TlGa3S4 [I422] by MACE-MPA-0 (machine-learned potential) => volume 23.3 Å³ per atom
ordered Mg0.2Cd0.8S0.6Te0.4 [I-4m2] by PET-OMat-S+D3(BJ) (machine-learned potential) => elastic constant C44 18.67 GPa, Poisson's ratio (Hill average) 0.371, longitudinal speed of sound in a polycrystal 3.762 km/s, transverse speed of sound in a polycrystal 1.702 km/s, elastic Debye temperature 187.3 K
HgSe(001) surface [Pmmn], film thickness 12.8 Å by PBEsol => surface energy 0.32 J/m²
ordered PbSnSeS0.5Te0.5 [Amm2] by rVV10 => calculated band gap 0.41 eV
SnO2 [P-3m1] by PBEsol+D3 => volume 13.0 Å³ per atom; vs measured: SnO2 (P42/mnm): volume = 11.91 Å³/atom (diffraction)
SnPtO4 [Cmmm], (100) surface, 13.1 Å film by PBEsol => surface energy 1.56 J/m²
β-B3Si by WC (remark: doubtful: it includes the strain energy of another functional's geometry) => formation energy -0.04 eV per atom
In3RhCa2 [P63/mmc] by r2SCAN => volume 23.3 Å³ per atom